Computed values

crystal; symmetry; system; method; remark; result; experimental value
Al2Te3; P-3m1; -1.2% uniaxial strain along [11-20]; PBE+D3(BJ); -; "a 3.978 angstrom; length of lattice vector c 9.735 angstrom; calculated density 5.478 g/cm³; mean nearest-neighbor separation 2.733 angstrom; shortest Al nearest-neighbour distance 2.682 angstrom; longest Al bond length in the first coordination shell 2.966 angstrom"; unstrained Al2Te3 (defect wurtzite): density 4.5 g/cm³
SrLuCuS3; Cmcm; -; GGA-PBEsol; -; "a 3.849 angstrom; lattice parameter b 12.82 angstrom; length of lattice vector c 9.896 angstrom; calculated density 5.745 g/cm³; mean nearest-neighbor separation 2.475 angstrom"; a = 3.911, b = 12.95, c = 10.021 Å (powder XRD, on the paper's own axes)
hexagonal Laves phase ScFe2; -; non-spin-polarized; GGA-PBEsol; -; "a 4.736 angstrom; length of lattice vector c 7.951 angstrom; calculated density 6.738 g/cm³; mean nearest-neighbor separation 2.487 angstrom"; ScFe2 (P63/mmc): a = 4.954, c = 8.104 Å (powder, energy-dispersive XRD at zero pressure)
NaLi2Sc3N3Cl3; Cm; biaxial ε∥ = -1.2%, (010) plane; GGA-PBEsol; -; "a 5.688 angstrom; lattice parameter b 10.03 angstrom; length of lattice vector c 6.347 angstrom; calculated density 3.077 g/cm³; mean nearest-neighbor separation 2.266 angstrom; shortest Li nearest-neighbour distance 2.200 angstrom"; -
Pr4Ni7Si6; Im-3m; -; GGA-PBE; -; a 8.329 angstrom; -
LaRhIn5; P4/mmm; -; GGA-PBEsol; -; "a 4.663 angstrom; length of lattice vector c 7.556 angstrom; calculated density 8.246 g/cm³; mean nearest-neighbor separation 2.905 angstrom"; a = 4.673, c = 7.59 Å (single crystal, single-crystal X-ray diffraction)
GePtS2Se2; P3m1; biaxial ε∥ = -3%, (0001) plane; PBE+D3(BJ); -; "a 3.482 angstrom; length of lattice vector c 22.61 angstrom; calculated density 6.851 g/cm³; mean nearest-neighbor separation 2.443 angstrom; shortest Ge nearest-neighbour distance 2.439 angstrom; longest Ge bond length in the first coordination shell 2.532 angstrom"; -
Ge3Si; R3m; -1.5% biaxial strain in the (0001) plane; GGA-PBEsol; -; "a 3.903 angstrom; length of lattice vector c 19.52 angstrom; calculated density 4.759 g/cm³; mean nearest-neighbor separation 2.397 angstrom; shortest Si nearest-neighbour distance 2.391 angstrom; longest Si bond length in the first coordination shell 2.394 angstrom"; -
CoNiSi4; C2/m; +1.5% uniaxial strain along [001]; GGA-PBE; -; "a 12.60 angstrom; lattice parameter b 3.788 angstrom; length of lattice vector c 6.709 angstrom; calculated density 4.842 g/cm³; mean nearest-neighbor separation 2.324 angstrom; shortest Si nearest-neighbour distance 2.316 angstrom"; -
Ta9Co2S6; P-62m; -; GGA-PBE; -; "a 10.28 angstrom; length of lattice vector c 3.346 angstrom; calculated density 10.52 g/cm³; mean nearest-neighbor separation 2.463 angstrom; shortest Ta nearest-neighbour distance 2.413 angstrom; longest Ta bond length in the first coordination shell 2.552 angstrom"; -
FeCo2Pt; Cm; uniaxially strained by -0.75% along [001]; GGA-PBE; -; "a 8.965 angstrom; lattice parameter b 5.291 angstrom; length of lattice vector c 6.308 angstrom; calculated density 12.28 g/cm³; mean nearest-neighbor separation 2.526 angstrom; shortest Co nearest-neighbour distance 2.483 angstrom"; -
TiSi3C4; P3m1; at a pressure of 4.5 GPa; GGA-PBEsol; -; "a 3.098 angstrom; length of lattice vector c 20.59 angstrom; calculated density 3.496 g/cm³; mean nearest-neighbor separation 1.895 angstrom; shortest Ti nearest-neighbour distance 1.950 angstrom; longest Ti bond length in the first coordination shell 2.056 angstrom"; -
Ta2VNbO10; Amm2; at a pressure of 20 GPa; GGA-PBE; -; "a 6.636 angstrom; lattice parameter b 6.686 angstrom; length of lattice vector c 8.664 angstrom; calculated density 5.751 g/cm³; mean nearest-neighbor separation 1.790 angstrom; shortest Ta nearest-neighbour distance 1.826 angstrom"; -
Ca3CdF8; Cmmm; uniaxially strained by -3% along [001]; GGA-PBE; -; "a 7.928 angstrom; lattice parameter b 11.07 angstrom; length of lattice vector c 3.777 angstrom; calculated density 3.852 g/cm³; mean nearest-neighbor separation 2.351 angstrom; shortest Ca nearest-neighbour distance 2.350 angstrom"; -
IrCu2Al3; Cmmm; -; r²SCAN; -; "a 4.199 angstrom; lattice parameter b 12.55 angstrom; length of lattice vector c 2.980 angstrom; calculated density 8.465 g/cm³; mean nearest-neighbor separation 2.554 angstrom; shortest Al nearest-neighbour distance 2.548 angstrom"; -
SnSi5C6; P3m1; -3% biaxial strain in the (0001) plane; GGA-PBE; -; "a 3.082 angstrom; length of lattice vector c 15.78 angstrom; calculated density 4.236 g/cm³; mean nearest-neighbor separation 1.893 angstrom; shortest C nearest-neighbour distance 1.839 angstrom; longest C bond length in the first coordination shell 2.038 angstrom"; -
trigonal tellurium; -; biaxial ε∥ = -1%, (0001) plane; GGA-PBE; -; "a 4.471 angstrom; length of lattice vector c 5.992 angstrom; calculated density 6.128 g/cm³; mean nearest-neighbor separation 2.898 angstrom; shortest Te nearest-neighbour distance 2.898 angstrom; longest Te bond length in the first coordination shell 2.898 angstrom"; "unstrained Te (hexagonal (trigonal symmetry), P3121): density 6.24 g/cm³ (298 K); unstrained Te (hexagonal, P3121): a = 4.457, c = 5.927 Å"
ordered Ge1.5Si1.5N4; R3; -; GGA-PBE; -; "a 9.473 angstrom; length of lattice vector c 5.817 angstrom; calculated density 4.564 g/cm³; mean nearest-neighbor separation 1.781 angstrom"; -
Sr2ZrTiO6; P4/mmm; -; GGA-PBE; -; "a 4.079 angstrom; length of lattice vector c 8.088 angstrom; calculated density 5.063 g/cm³; mean nearest-neighbor separation 2.157 angstrom"; -
Rb4MnPd3F12; Cmmm; -; PBE+U; -; "a 8.689 angstrom; lattice parameter b 17.31 angstrom; length of lattice vector c 4.332 angstrom"; -
Mg2TiSiO6; R3; -; GGA-PBEsol; -; "a 4.959 angstrom; length of lattice vector c 13.09 angstrom; calculated density 3.943 g/cm³; mean nearest-neighbor separation 1.857 angstrom; shortest Si nearest-neighbour distance 1.751 angstrom; longest Si bond length in the first coordination shell 1.877 angstrom"; -
Mg2AuIn; Pmm2; biaxial ε∥ = +2%, (010) plane; GGA-PBE; -; "a 3.530 angstrom; lattice parameter b 4.452 angstrom; length of lattice vector c 5.520 angstrom; calculated density 6.898 g/cm³; mean nearest-neighbor separation 2.914 angstrom; shortest In nearest-neighbour distance 2.997 angstrom"; -
ordered Sn0.25Si0.75; Pmma; uniaxially strained by +4.5% along [010]; GGA-PBE; -; "a 3.951 angstrom; lattice parameter b 4.267 angstrom; length of lattice vector c 11.46 angstrom; calculated density 3.489 g/cm³; mean nearest-neighbor separation 2.444 angstrom; shortest Si nearest-neighbour distance 2.389 angstrom"; -
PbSi4CGe4; Imm2; -; r²SCAN; -; "a 3.778 angstrom; lattice parameter b 3.915 angstrom; length of lattice vector c 27.84 angstrom; calculated density 5.017 g/cm³; mean nearest-neighbor separation 2.313 angstrom; shortest C nearest-neighbour distance 2.078 angstrom"; -
A15 V3Ge; Pm-3n; -; r²SCAN; -; "a 4.741 angstrom; calculated density 7.028 g/cm³; mean nearest-neighbor separation 2.440 angstrom"; a = 4.775 Å (diffraction)
BiFeO3; R3c; -; GGA-PBEsol; not the ground state; "a 5.461 angstrom; length of lattice vector c 13.38 angstrom; calculated density 9.021 g/cm³; mean nearest-neighbor separation 2.030 angstrom; shortest Bi nearest-neighbour distance 2.372 angstrom; longest Bi bond length in the first coordination shell 2.434 angstrom"; a = 5.572, c = 13.853 Å (295 K, X-ray powder diffraction), density 8.33 g/cm³ (rhombohedral R3c, powder, X-ray density, XRD Rietveld)
NbMnFe4; P-6m2; -; GGA-PBE; -; "a 4.755 angstrom; length of lattice vector c 7.786 angstrom; calculated density 8.086 g/cm³; mean nearest-neighbor separation 2.490 angstrom; shortest Mn nearest-neighbour distance 2.784 angstrom; longest Mn bond length in the first coordination shell 2.901 angstrom"; -
AlYO3; P3m1; at a pressure of 10 GPa; GGA-PBEsol; -; "a 3.294 angstrom; length of lattice vector c 5.741 angstrom; calculated density 5.045 g/cm³; mean nearest-neighbor separation 1.975 angstrom; avg. NN distance at the Al site (7 neighbors) 2.178 angstrom"; AlYO3 (perovskite, Pnma) at ambient pressure: density 5.35 g/cm³ (from unit-cell volume)
HfSi4C3Ge2; I-4m2; -; GGA-PBEsol; -; "a 3.386 angstrom; length of lattice vector c 26.01 angstrom; calculated density 5.257 g/cm³; mean nearest-neighbor separation 2.036 angstrom; shortest Si nearest-neighbour distance 1.903 angstrom; longest Si bond length in the first coordination shell 1.964 angstrom"; -
Hf2Ta3C5; R-3m; +1% biaxial strain in the (0001) plane; GGA-PBEsol; -; "a 3.212 angstrom; length of lattice vector c 38.80 angstrom; calculated density 13.79 g/cm³; mean nearest-neighbor separation 2.250 angstrom; shortest Ta nearest-neighbour distance 2.237 angstrom; longest Ta bond length in the first coordination shell 2.242 angstrom"; -
Ba2NbSnO6; P4/mmm; at 5 GPa; GGA-PBE; -; "a 4.141 angstrom; length of lattice vector c 8.283 angstrom; calculated density 6.808 g/cm³; mean nearest-neighbor separation 2.211 angstrom; shortest Nb nearest-neighbour distance 1.971 angstrom; longest Nb bond length in the first coordination shell 2.070 angstrom"; -
Nb2V2CN3; Cm; uniaxially strained by -2% along [001]; GGA-PBE; -; "a 10.15 angstrom; lattice parameter b 3.076 angstrom; length of lattice vector c 5.185 angstrom; calculated density 7.114 g/cm³; mean nearest-neighbor separation 2.050 angstrom; shortest Nb nearest-neighbour distance 2.054 angstrom"; -